Calculated properties

hybrid DFT (HSE06) predicts that Hf2O (Pnnm) has a density of states within about 0.2 eV of the Fermi level of 0.188 states/eV per atom.

DFT-PBEsol gives CrGe2 (I4/mmm) (on the lattice of CrSi2) a density of states within about 0.2 eV of the Fermi level of 0.172 states/eV per atom and a mean Fermi velocity of 2.734 10⁵ m/s.

WC gives ZrFe2Si2 (#139) (on the lattice of GdFe2Si2) a density of states within about 0.2 eV of the Fermi level of 0.756 states/eV per atom.

DFT-PBEsol gives FeB2 (Pmmn) (on the lattice of RuB2) a density of states within about 0.2 eV of the Fermi level of 0.346 states/eV per atom.

optB86b-vdW gives MgAgInSn (#156) a density of states within about 0.2 eV of the Fermi level of 0.313 states/eV per atom and a mean Fermi velocity of 9.257 10⁵ m/s.

AM05 gives W2GaC (P63/mmc) (at 3 GPa) a density of states within about 0.2 eV of the Fermi level of 0.511 states/eV per atom.

DFT (r2SCAN) gives Be2Ti (#191) a density of states within about 0.2 eV of the Fermi level of 0.597 states/eV per atom, a mean Fermi velocity of 4.132 10⁵ m/s, a Drude plasma energy (mean over directions) of 4.935 eV, a Drude plasma energy (in the basal plane) of 4.690 eV, a Drude plasma energy (along c) of 5.393 eV and a resistivity times mean free path, ρλ (mean over directions) of 8.825 10⁻¹⁶ Ω m².

v2-sregTM predicts that Hf2Mo (#63) (+2% uniaxial strain along [010], other dimensions held) has a density of states within about 0.2 eV of the Fermi level of 1.152 states/eV per atom.

r2SCAN+SOC gives Rh2Al3 (I4/mmm) a density of states within about 0.2 eV of the Fermi level of 0.553 states/eV per atom.

DFT (LDA) gives AgAl3 (#59) a density of states within about 0.2 eV of the Fermi level of 0.285 states/eV per atom.

WC predicts that CrB-type YSi (Cmcm) (-3% uniaxial strain along [010]) has a density of states within about 0.2 eV of the Fermi level of 0.516 states/eV per atom, a mean Fermi velocity of 4.422 10⁵ m/s, an energy relative to the unstrained cell of 13.23 meV/atom and a uniaxial stress, positive in tension of -6.741 GPa.

r2SCAN+SOC predicts that rocksalt zirconium nitride (#225) (+1.6% biaxial strain in the (110) plane, other dimensions held) has a density of states within about 0.2 eV of the Fermi level of 0.334 states/eV per atom, a mean Fermi velocity of 10.07 10⁵ m/s, a Drude plasma energy (mean over directions) of 8.623 eV and a resistivity times mean free path, ρλ (mean over directions) of 6.923 10⁻¹⁶ Ω m². In experiments on ZrN (Fm-3m), the plasma energy is 8.07 eV (film, 295 K, Drude-Lorentz fit to published optical spectra).